Computed values

compound, space group, system, theory, remark, result, observed
hexagonal Cs3NbAl2Si3, P-62m, -, GGA-PBE, -, computed bandgap 0.00 eV, -
rutile titanium dioxide, P4_2/mnm, -, GGA-PBEsol, doubtful, static dielectric constant κ 449.6, "static permittivity 173 (rutile, single crystal, along the principal crystal axis)"
rhombohedral Li7NbO6, R3, +1% equibiaxial strain in (0001), GGA-PBE, -, reciprocal of the direction-averaged inverse hole effective mass 1.201 mₑ, -
tetragonal potassium tetrafluoroaluminate, I-4m2, -, DFT-LDA, -, computed bandgap 6.56 eV, -
trigonal InGa2Al3N6, P31m, -, r2SCAN+D3(BJ), -, bulk modulus K 197 GPa, -
rhombohedral ordered Cd0.2Zn0.8S, R3m, -, DFT-LDA, -, reciprocal of the direction-averaged inverse hole effective mass 0.522 mₑ, -
C15 ScIr2, Fd-3m, -, GGA-PBE, -, density of electronic states g(E) within roughly 0.2 eV on either side of the Fermi level 0.673 states/eV per atom, -
rhombohedral AlB12C2, R-3m, -, PET-OMAD-S (machine-learned potential), -, min. optical phonon freq. at Γ (imag. as negative) -176.4 cm-1, -
Co, Fm-3m, +0.75% uniaxial strain along [111], MEAM (force field), -, elastic strain energy 0.532 meV per atom; σ_uniaxial (tensile > 0) 2.056 GPa, -
orthorhombic Ti3Hf2C2N3, Imm2, "ε_biax = +2% in the (001) plane, all other strains zero", DFT-LDA, -, density of electronic states g(E) within roughly 0.2 eV on either side of the Fermi level 0.353 states/eV per atom, -
orthorhombic WMo2Si6, C222, -0.75% equibiaxial strain in (010), GGA-PBE, -, elastic strain energy 2.435 meV per atom; direction-averaged in-plane stress σ_ip (positive for tension) -3.815 GPa, -
FeSi, P63/mmc, started as wurtzite, GGA-PBEsol, -, density ρ 4.673 g/cc; avg. NN distance r_NN 2.245 Å; a-axis lattice constant 3.917 Å; lattice parameter c 4.490 Å; minimum distance from Fe to any other atom 2.245 Å, "FeSi (cubic, P213): density 6.1 g/cm³ (298 K)"
monoclinic IrPtSi2, P2_1/m, +1% equibiaxial strain in (010), GGA-PBEsol, -, cell volume per atom 14.7 Å³/atom, -
tetragonal ZnFeO2, P4/mmm, -, DFT-LDA, -, Fermi-level density of states 0.556 states/eV per atom; average Fermi velocity 2.281 10⁵ m/s; spin polarization ratio near the Fermi energy -97.29 %; largest local spin magnetic moment μ_spin 3.704 μB, -
tetragonal aluminum niobate, P-4m2, -, GGA-PBE, -, computed bandgap 2.19 eV, -
cubic YHF, F-43m, external pressure of 8 GPa, DFT-LDA, -, cell volume per atom 11.5 Å³/atom, -
tetragonal BaSrTa2O6, P4/mmm, -, MACE-MPA-0 (machine-learned potential), without LO-TO splitting, ω_max(Γ) 568 cm-1, -
trigonal sulfur, P3_221, -, HSE06@PBE, -, computed minimum vertical band gap 3.292 eV, -
rhombohedral CdRuP2, R3m, -, GGA-PBE, -, cell volume per atom 21.2 Å³/atom, -
hexagonal SbTe, P6_3/mmc, initially NiAs-type, PET-OMAD-S (machine-learned potential), -, E − E(P-3m1) 180.2 meV per atom, -
ErSbO4, I-4m2, -, PET-OMat-S (machine-learned potential), -, bulk modulus K 141 GPa, -
rhombohedral PbSnS2, R-3m, -, DFT-LDA, "doubtful: the k-points may have missed a band edge, or a crossing of bands", computed bandgap 0.36 eV, PbSnS2 (Pnma): optical gap 1.05 eV
rhombohedral zinc silicon nitride, R3m, -, PBE+D3(BJ), doubtful, static dielectric constant κ 10.8, -
monoclinic ZrTa2SnS8, P2, -, rev-vdW-DF2, -, cell volume per atom 21.8 Å³/atom, -
alpha-beryllium oxide, -, +1.6% strain applied along the [0001] axis, PET-OMAD-S+D3(BJ) (machine-learned potential), -, cell volume per atom 6.8 Å³/atom, unstrained BeO (P63mc): volume 6.90 Å³/atom (diffraction)
CaZn2PSb, Pmmm, -, PET-OMAD-S (machine-learned potential), -, cell volume per atom 22.1 Å³/atom, -
fergusonite yttrium niobate, -, +2.25% strain applied along the [001] axis, rev-vdW-DF2, -, reciprocal of the direction-averaged inverse hole effective mass 1.744 mₑ, -
orthorhombic GaTa, Cmmm, +1.5% strain applied along the [010] axis, GGA-PBE, -, computed bandgap 0.00 eV, -
SrCaAsI, Pmm2, +1% biaxial strain in the (001) plane, HSE03, -, computed minimum vertical band gap 1.543 eV, -
hexagonal WMoS2Te2, P-6m2, -, r2SCAN+rVV10, doubtful, C44 18.10 GPa; polycrystalline Poisson's ratio ν (Hill average) 0.266, -
rhombohedral Cr3MnSi4, R3, -, DFT-LDA, doubtful, largest local spin magnetic moment μ_spin 0.242 μB, -
tetragonal chromium tantalate, I4_1md, +0.8% equibiaxial strain in (110), vdW-DF-C09, -, largest local spin magnetic moment μ_spin 2.676 μB, -